Simulation summary

BaPbSn2F8 in C2/m, #12 was studied in DFT-LDA (remark: doubtful: it includes the strain energy of another functional's geometry), where its energy of formation equals -2.81 eV/atom.
Within DFT-LDA, Ca4GeN4 in P21/c (remark: doubtful: it includes the strain energy of another functional's geometry) is found to have an energy of formation of -1.16 eV/atom.
Within revPBE+D3(BJ), B3PAsSb in P3m1 (remark: doubtful: it includes the strain energy of another functional's geometry) is found to have an energy of formation of 0.07 eV/atom.
Within r2SCAN meta-GGA, GaAlSb2 in R3m (remark: doubtful: it includes the strain energy of another functional's geometry) is found to have an energy of formation of -0.24 eV/atom.
Li2CuO2 in Immm was studied in DFT (PBE), where its energy of formation equals -1.41 eV/atom. Experimentally, it has a formation enthalpy of -780.6 kJ/mol (powder, 298 K, HCl solution calorimetry at room temperature).
ordered Sr0.75Ca0.25Si2 in C222, #21 was studied in DFT (PBE) (remark: doubtful: it includes the strain energy of another functional's geometry), where its energy of formation equals -0.42 eV/atom.
Within PET-OMat-S (machine-learned potential), LuTaS2Se2 in Pm, #6 (remark: doubtful: it includes the strain energy of another functional's geometry) is found to have an energy of formation of -1.22 eV/atom.
InGa2B2P5 in I-4m2, #119 was studied in DFT (PBEsol), where its energy of formation equals -0.11 eV/atom.